Calculated properties

- KNiAu3C6N6 (space group P312, #149), neutral H in an interstitial position (H_i), supercell of 34 atoms: PBEsol+DMFT largest lasting moment of a d shell in the paramagnet 1.813 μB, largest instantaneous moment of a d shell 1.896 μB
- silicon monotelluride (SiTe) (space group P-3m1, #164), atomically thin sheet, 4 monolayers: DFT-r2SCAN work function 3.86 eV
- V2PdAuNi8 (space group P-4m2, #115): DFT-r2SCAN density 10.29 g/cm³, mean distance to the nearest neighbour 2.433 Å, mean distance from Pd to its 16 nearest neighbours 2.738 Å, mean distance from Au to its 16 nearest neighbours 2.763 Å
- SrCa2WN4 (space group Pmn21, #31), substitutional Ag on the Sr site (AgSr), 1/4 substitution: BLYP (remark: doubtful: it includes the strain energy of another functional's geometry) substitution energy 4.82 eV
- Na2FeSe2 (space group Ibam, #72), neutral interstitial Fe (Fe_i), 30-atom supercell, referenced to the pure elements: LAK (remark: not the ground state; doubtful: it includes the strain energy of another functional's geometry) formation energy 2.50 eV
- FeNi6Ge (space group P4/mmm, #123), neutral antisite Ge on the Ni sublattice (GeNi) (next to 4 Ge and 8 Ni), supercell of 32 atoms: PBEsol+DMFT largest lasting moment of a d shell in the paramagnet 2.601 μB, largest instantaneous moment of a d shell 2.801 μB
- ordered Hg0.5Zn0.5S0.5Se0.5 (space group P2221, #17), (110) surface, thickness t = 16.3 Å: HLE17 ionization energy 7.10 eV
- W3VSe5Te3 (space group Pm, #6): rev-vdW-DF2 density of states within about 0.4 eV of the Fermi level 0.451 states/eV per atom
- CdZn2O3 (space group Cc, #9), (010) surface, thickness t = 15.1 Å: r²SCAN+D4 theoretical smallest direct gap 0.820 eV
- Ge2As2Te5 (space group P-3m1, #164), substitutional Pt on the Te site (PtTe) (next to 3 As), dopant: Pt, 20%: PBEsol0 (remark: doubtful) theoretical widest gap near the Fermi level 0.733 eV, theoretical gap between filled and empty levels 0.733 eV
- MgNi4Ga3 (space group R-3m, #166): DFT-PBEsol (remark: without LO-TO splitting) highest zone-center phonon 325 cm⁻¹
- cubic antiperovskite Ca3GeO, substitutional Sb on the Ge site (SbGe), 1/8 substitution: mBEEF theoretical widest gap near the Fermi level 0.433 eV, theoretical gap between filled and empty levels 0.000 eV; vs observed: undoped Ca3GeO (Imma): band gap = 0.8 eV (powder, diffuse reflectance)